{"formula": "Ni4Cd3Ge3 (nickel cadmium germanide)", "sg": "P2/m", "xc": "PET-OMat-S (machine-learned potential)", "energy of formation [eV/atom]": -0.1}
{"formula": "ordered Ge0.375Si0.625", "sg": "Cmm2", "case": "-0.8% uniaxial strain parallel to [010]", "xc": "GFN1-xTB (tight binding)", "remark": "without LO-TO splitting", "top optical phonon [cm-1]": 435}
{"formula": "GeBi4Te7", "sg": "P-3m1", "case": "+6.75% shear strain between [1-100] and [0001]", "xc": "GLLB-SC", "theoretical smallest direct gap [eV]": 0.668, "expt.": "unstrained GeBi4Te7 (P-3m1): band gap 0.21 eV (powder, temperature dependence of resistivity in the intrinsic region)"}
{"formula": "tau-MnAl", "sg": "P4/mmm", "case": "at the lattice parameters of MnGa", "xc": "DFT-LDA", "theoretical band gap [eV]": 0.0}